{"compound": "beta-Li2BeSiO4", "system": "+0.75% uniaxial strain along [010]", "method": "CHGNet 0.3.0+D3(BJ) (machine-learned potential)", "energy difference ΔE with respect to the unstrained lattice [meV per atom]": 0.184, "applied uniaxial stress (σ > 0 for tension) [GPa]": 0.903}
{"compound": "α-quartz BeF2", "space_group": "P3121, No. 152", "method": "LDA", "electron band mass [m_e]": 0.61}
{"compound": "W3NbS8", "space_group": "P-6m2, No. 187", "method": "GFN1-xTB (tight binding)", "lowest ω_opt(Γ) (< 0 if imaginary) [cm⁻¹]": 12.90}
{"compound": "2H-SnS2", "space_group": "P-3m1, No. 164", "system": "-1.6% biaxial strain in the (0001) plane", "method": "r²SCAN+D3(BJ)", "energy difference ΔE with respect to the unstrained lattice [meV per atom]": 6.244, "average in-plane stress (σxx + σyy)/2 (tensile > 0) [GPa]": -2.789}
{"compound": "Cd4SSeTe2", "space_group": "Pm, No. 6", "method": "PET-OMat-S+D3(BJ) (machine-learned potential)", "volume per atom [A^3/atom]": 30.7}
{"compound": "GeC3O8", "space_group": "C2, No. 5", "system": "+3% biaxial strain in the (001) plane", "method": "r2SCAN", "longest C bond length in the first coordination shell [Å]": 1.503, "strain perpendicular to the (001) plane [%]": -2.124}
{"compound": "cubic perovskite AlLaO3", "system": "+1% uniaxial strain along [110]", "method": "r²SCAN+D3(BJ)-ATM+SOC", "remark": "doubtful", "hole eff. mass (directional harmonic avg.) [m_e]": 0.960}
{"compound": "GaAlAs2", "space_group": "P3m1, No. 156", "system": "+1.5% biaxial strain in the (0001) plane", "method": "PBEsol", "strain perpendicular to the (0001) plane [%]": -0.654}
{"compound": "Ge", "space_group": "Cmcm, No. 63", "experiment": "Ge (diamond, Fd-3m): density = 5.36 g/cm³ (293 K)", "method": "PBE", "density [g/cm3]": 4.667, "mean nearest-neighbor separation [Å]": 2.483, "unit-cell parameter a [Å]": 4.078, "b-axis length [Å]": 11.32, "unit cell dimension c [Å]": 13.44, "minimum Ge–neighbor distance d_min [Å]": 2.479}
{"compound": "NbTaAl6", "space_group": "C2/m, No. 12", "method": "PET-OMAD-S (machine-learned potential)", "ΔHf [eV/atom]": -0.36}
{"compound": "CuScO2", "space_group": "P63/mmc", "system": "on the lattice of CuInO2", "method": "MACE-MPA-0 (machine-learned potential)", "elastic stiffness coefficient c44 [GPa]": 25.54, "ν_VRH": 0.288, "isotropic aggregate VP [km/s]": 5.892, "aggregate shear-wave velocity VS [km/s]": 3.217, "Debye characteristic temperature from elastic data [K]": 439.1}
{"compound": "Fe2Co3Pt3", "space_group": "R-3m, No. 166", "method": "EAM (force field)", "volume per atom [A^3/atom]": 11.9}
{"compound": "HfMo2", "space_group": "Fd-3m", "experiment": "volume = 17.93 Å³/atom (diffraction)", "method": "PET-OMat-S (machine-learned potential)", "volume per atom [A^3/atom]": 18.1}
{"compound": "hexagonal Na3Sb", "space_group": "P63/mmc, No. 194", "system": "at 4 GPa", "experiment": "Na3Sb (P63/mmc) at ambient pressure: density = 2.69 g/cm³ (X-ray density); Na3Sb (α, hexagonal, P63/mmc) at ambient pressure: a = 5.36, c = 9.5 Å", "method": "r2SCAN", "unit-cell parameter a [Å]": 5.093, "unit cell dimension c [Å]": 8.998, "density [g/cm3]": 3.134, "mean nearest-neighbor separation [Å]": 2.957, "shortest center-to-vertex distance in the Na coordination polyhedron [Å]": 2.940, "longest Na bond length in the first coordination shell [Å]": 3.312}
{"compound": "Nb5CN4", "space_group": "R-3m, No. 166", "method": "PET-OMAD-S (machine-learned potential)", "ΔHf [eV/atom]": -1.09}
{"compound": "YInGa2Al2P6", "space_group": "Cm, No. 8", "system": "-2.4% biaxial strain in the (010) plane", "method": "MACE-MPA-0 (machine-learned potential)", "energy difference ΔE with respect to the unstrained lattice [meV per atom]": 10.34, "average in-plane stress (σxx + σyy)/2 (tensile > 0) [GPa]": -2.873}
{"compound": "B3N2P", "space_group": "Imm2, No. 44", "system": "+1.5% shear strain between [001] and [100]", "method": "PBE+D3", "energy difference ΔE with respect to the unstrained lattice [meV per atom]": 1.490, "shear stress component [GPa]": 4.123}
{"compound": "BaK2S2", "space_group": "P-3m1, No. 164", "system": "+0.5% uniaxial strain along [11-20]", "method": "B3PW91", "computed band-gap energy [eV]": 4.23}
{"compound": "GaAs", "system": "sheet", "method": "GFN1-xTB (tight binding)", "remark": "without LO-TO splitting", "highest Γ-point phonon frequency [cm⁻¹]": 282}
{"compound": "TiSiO4", "space_group": "P63mc", "method": "PBE", "computed direct gap Eg,dir [eV]": 4.109}
{"compound": "wurtzite CdS", "space_group": "P63mc", "experiment": "hole mass = 0.8 m_e (wurtzite)", "method": "mBJ", "hole eff. mass (directional harmonic avg.) [m_e]": 0.586}
{"compound": "Mo2Se3Te", "space_group": "P3m1, No. 156", "system": "+0.75% biaxial strain in the (0001) plane", "experiment": "Mo2Se3Te (alloy, P63/mmc): optical gap = 1.42 eV (1 layer, photoluminescence peak)", "method": "HSE06@PBE", "computed band-gap energy [eV]": 0.99}
{"compound": "AuAg2Sn", "space_group": "Pmm2, No. 25", "system": "-0.8% biaxial strain in the (010) plane", "method": "PBEsol", "unit-cell parameter a [Å]": 2.991, "b-axis length [Å]": 9.438, "unit cell dimension c [Å]": 5.292, "density [g/cm3]": 11.81, "mean nearest-neighbor separation [Å]": 2.870, "shortest center-to-vertex distance in the Au coordination polyhedron [Å]": 2.835}
{"compound": "Sr2NiWO6", "space_group": "Fm-3m, No. 225", "system": "on the lattice of Ba2NiWO6", "method": "PBEsol", "magnetic moment [μB per atom]": 0.20}